Calculated properties

Mg2Cu5 in I4/mmm, +3% biaxial strain in the (001) plane, other dimensions held
functional: PET-MAD-S 1.6 (machine-learned potential)
energy difference ΔE with respect to the unstrained lattice: 13.30 meV/atom
mean in-plane normal stress in the tension-positive convention: 4.911 GPa

ordered Hf$_{0.5}$Ti$_{0.5}$O$_{2}$ in Pmc2$_{1}$, +1.5% biaxial strain in the (100) plane
functional: r2SCAN+D3(BJ)-ATM
hole effective mass m$_{h}$* harmonically averaged over directions: 3.411 m_e

thortveitite-type In2Ge2O7 in C2/m, +3.6% biaxial strain in the (010) plane
functional: DFT-PBE
calculated E$_{gap}$: 1.5 eV
measured: unstrained In2Ge2O7 (C2/m): band gap 4.43 eV

tetragonal LaOCl in P4/nmm, +3% biaxial strain in the (001) plane, other dimensions held
functional: DFT-PBE
lowest ω$_{opt}$(Γ) (< 0 if imaginary): 70.92 1/cm
average electronic part of the relative permittivity: 4.199
long-wavelength index of refraction (isotropic average): 2.049
optical birefringence (extraordinary minus ordinary): -0.075

Ta$_{2}$NbC$_{3}$ (tantalum niobium carbide) in Immm, -2.4% uniaxial strain along [100]
functional: DFT-PBEsol
d$_{max}$ from Ta to its first coordination shell: 2.229 Å
average lateral strain: 0.616 %

TaGe (tantalum germanide) in P6$_{3}$/mmc
functional: DFT-r2SCAN
near-Fermi-level density of states (DOS, window half-width ≈ 0.2 eV): 0.783 states/eV per atom
average electron speed at the Fermi level: 4.409 10⁵ m/s

Fe2PdMn in P3m1, -1% biaxial strain in the (0001) plane
functional: DFT-PBEsol
remark: not the ground state; doubtful
magnetic moment: 0.5 Bohr magnetons per atom

Na$_{4}$H$_{3}$F in Pm-3m, -1% uniaxial strain along [110]
functional: rev-vdW-DF2
calculated E$_{gap}$: 4.0 eV

ordered W$_{0.5}$Mo$_{0.5}$Se$_{2}$, 2D form, -2.4% biaxial strain in its plane
functional: HSE06@PBE
remark: doubtful: the step to a band edge, which was taken from another method's bands, may not hold here
VBM depth below vacuum: 5.3 eV

LaCrGe$_{3}$ (lanthanum chromium germanide) in P6$_{3}$/mmc, +1.5% biaxial strain in the (10-10) plane
functional: PET-OMat-S (machine-learned potential)
cell volume per atom: 20 Å^3/atom
measured: unstrained LaCrGe3 (P63/mmc): volume 19.20 Å³/atom (295 K, diffraction)

Sc$_{2}$InN$_{3}$ (scandium indium nitride) in C2/m, -1.5% uniaxial strain along [001]
functional: DFT-PBEsol
energy difference ΔE with respect to the unstrained lattice: 2.807 meV/atom
σ (uniaxial, tension positive): -4.976 GPa

Ga$_{4}$NPAs$_{2}$ in I-4, -1% biaxial strain in the (001) plane
functional: HSE06@PBE
calculated min. direct gap: 1.305 eV

BaPbSn$_{2}$Se$_{6}$ (barium lead tin selenide) in P4/mmm
functional: PW91
remark: doubtful
near-Fermi-level density of states (DOS, window half-width ≈ 0.2 eV): 0.411 states/eV per atom

LuScInN3 in Imm2
functional: PET-MAD-S 1.6+D3(BJ) (machine-learned potential)
remark: without LO-TO splitting
highest Γ-point phonon frequency: 560 1/cm

Sc$_{2}$ZrAs$_{2}$Se$_{2}$ in Pmmm, +2% biaxial strain in the (001) plane
functional: PET-OMAD-S (machine-learned potential)
energy difference ΔE with respect to the unstrained lattice: 11.56 meV/atom
mean in-plane normal stress in the tension-positive convention: 4.079 GPa

ordered Hf$_{0.2}$Zr$_{0.8}$N in I4/m
functional: DFT-PBE
near-Fermi-level density of states (DOS, window half-width ≈ 0.2 eV): 0.319 states/eV per atom

Ta$_{2}$WSi$_{6}$ (tantalum tungsten silicide) in C222
functional: PW91
near-Fermi-level density of states (DOS, window half-width ≈ 0.2 eV): 0.273 states/eV per atom

InAl$_{3}$N$_{3}$As in P3m1, +3% biaxial strain in the (0001) plane, other dimensions held
functional: DFT-PBEsol
mean distance to the closest neighbouring atom: 2.028 Å
d$_{min}$(In–first shell): 2.159 Å
d$_{max}$ from In to its first coordination shell: 2.247 Å

HAlS$_{2}$ in Pnma
functional: DFT-PBEsol
E$_{f}$: -0.7 eV per atom

Ga3Te2S in I4/mmm, at 3 GPa
functional: SevenNet-l3i5 (machine-learned potential)
cell volume per atom: 23 Å^3/atom

beta-Sn3N4 in P63/m
functional: PET-OMAD-S (machine-learned potential)
elastic stiffness coefficient c$_{11}$: 151.1 GPa
elastic stiffness coefficient c$_{12}$: 108.9 GPa
elastic stiffness coefficient c$_{13}$: 68.72 GPa
elastic stiffness coefficient c$_{33}$: 237.9 GPa
elastic stiffness coefficient c$_{44}$: -15.63 GPa

ordered Ba$_{0.5}$Sr$_{0.5}$ZrO$_{3}$ in Amm2
functional: GLLB-SC
calculated E$_{gap}$: 6.3 eV

W$_{2}$MoSi$_{6}$ (tungsten molybdenum silicide) in C222
functional: DFT-HSE06
calculated E$_{gap}$: 0.4 eV

CrVO$_{3}$ (chromium vanadium oxide) in R3c
functional: DFT-r2SCAN
near-Fermi-level density of states (DOS, window half-width ≈ 0.2 eV): 0.276 states/eV per atom
spin polarisation near the Fermi level: -100 %
maximum local spin moment: 2.283 μ_B

TiCr$_{3}$N$_{4}$ (titanium chromium nitride) in Pm-3m
functional: SCAN
near-Fermi-level density of states (DOS, window half-width ≈ 0.2 eV): 0.158 states/eV per atom
spin polarisation near the Fermi level: -51.36 %
maximum local spin moment: 2.665 μ_B

Cs$_{2}$NaI$_{3}$ (cesium sodium iodide) in P-3m1
functional: DFT-PBE
hole effective mass m$_{h}$* harmonically averaged over directions: 1.189 m_e
Voigt–Reuss–Hill shear modulus: 4.29 GPa
E$_{Hill}$: 11.30 GPa
elastic stiffness coefficient c$_{11}$: 13.45 GPa
elastic stiffness coefficient c$_{12}$: 7.88 GPa

cubic calcium difluoride, +1% uniaxial strain along [001]
functional: MACE-MPA-0 (machine-learned potential)
energy difference ΔE with respect to the unstrained lattice: 0.539 meV/atom
σ (uniaxial, tension positive): 1.222 GPa

cristobalite-type BPO4 in I-4
functional: PET-OMat-S (machine-learned potential)
cell volume per atom: 11 Å^3/atom
measured: volume 10.38 Å³/atom (diffraction)

GeSc$_{2}$Se$_{2}$Te$_{2}$ in I-4m2, +1.5% biaxial strain in the (001) plane
functional: DFT-PBEsol
length of lattice vector a: 5.682 Å
c: 11.40 Å
crystallographic density D$_{x}$: 5.194 g/cm3
mean distance to the closest neighbouring atom: 2.777 Å
d$_{min}$(Sc–first shell): 2.720 Å
d$_{max}$ from Sc to its first coordination shell: 2.844 Å

pyrite-type HAlO$_{2}$, +1.6% uniaxial strain along [001]
functional: SCAN
average electron effective mass: 0.38 m_e

BiSb$_{3}$Te$_{6}$, 2D form, +3% biaxial strain in its plane
functional: PET-OMat-S (machine-learned potential)
energy difference ΔE with respect to the unstrained lattice: 11.74 meV/atom
avg. in-plane σ$_{2D}$ (tension > 0): 1.768 N/m

SnHfO$_{2}$S in P4/mmm, at 6 GPa
functional: DFT-PBE
hole effective mass m$_{h}$* harmonically averaged over directions: 0.125 m_e